Simulation summary

Cs2AgBiCl6 double perovskite [Fm-3m]
functional: HSEsol
volume per atom: 30.6 Å^3/atom
experiment: volume = 31.43 Å³/atom (293 K, diffraction)